DFT results

Q: What does r2SCAN give for Li2Sc3Pt3 (P63/mcm)?
A: The mean E$_{vac}$ for a set of vacancies is 1.41 eV.

Q: What does r2SCAN+rVV10 give for the (11$\bar{2}$3) face of In$_4$Se$_8$Sn (R3m)?
A: The surface energy is 0.37 J/m^2.

Task: estimate the r2SCAN result for Ir$_4$Mg$_3$Ta (Im$\bar{3}$m).
Answer: volume 14.9 Å3/atom

Q: What does r2SCAN+rVV10 give for Ge$_3$Nb$_2$Zr$_3$ (P6$_3$/mcm)?
A: The ρ is 7.62 g/cm3, the energy relative to competing phases is 18 meV atom⁻¹, the cohesive energy of the solid is 6.29 eV atom⁻¹ and the electronic density of states at the Fermi level N(E$_F$) is 0.56 per eV per atom.

Q: What does a hydrogen-like model (on r2SCAN's band mass) give for titanium incorporated on the indium sublattice in GeIn$_2$Se (I$\bar{4}$2d) (remark: a hydrogen-like estimate)?
A: The donor level below the CBM (HSE06) is 0.00 eV and the HSE06 energy separation between the deepest defect level and the nearest band edge is 0.00 eV.

Q: What does r2SCAN give for NiSi$_2$Zr (Cmcm)?
A: The r2SCAN full-QHA average linear CTE at 300 K is 8.7 ppm/K and the fraction of the positive contribution to thermal expansion canceled by modes with negative Grüneisen parameters at 300 K (r2SCAN) is 0.00 %.

Q: What does a search for surface states (r2SCAN) give for BeP2 (C2/c) (remark: may differ on a face or cut of like energy)?
A: The calculated intrusion of empty surface bands into the bulk gap is 0.03 eV, the calculated energy by which filled surface states extend into the bandgap is 0.00 eV and the calculated combined extension of occupied and unoccupied surface states into the gap is 0.03 eV.

Task: estimate the r2SCAN result for MnP$_2$V (P$\bar{3}$m1).
Answer: enthalpy of formation -0.73 eV atom⁻¹

Task: estimate the an estimate of Ce³⁺'s light (PBEsol ΔSCF and a learned potential's force constants, scaled to measurement) result for CaGd4O7 (P-1).
Answer: estimated E$_{em}$ (Ce³⁺, 5d→4f) 2.48 eV

Q: What does r2SCAN give for spinel LiO$_4$Ti$_2$ (Fd$\bar{3}$m) (species: O2)?
A: The decomposition energy per O$_2$ released is 9.23 eV per molecule and the relative mass loss Δm/m$_0$ for the first O$_2$ release step is 9.6 %.

Q: What does r2SCAN0 give for Ca$_7$MnO$_{16}$ (P1)?
A: The volume is 12.1 Å3/atom.

Measurements on FeO3Sm (Pnma) find a formation enthalpy of -1355 kJ/mol (298.15 K, solid-state electrochemical cells and DSC).
Q: What does r2SCAN+U give for orthoferrite FeO$_3$Sm?
A: The enthalpy of formation is -2.84 eV atom⁻¹.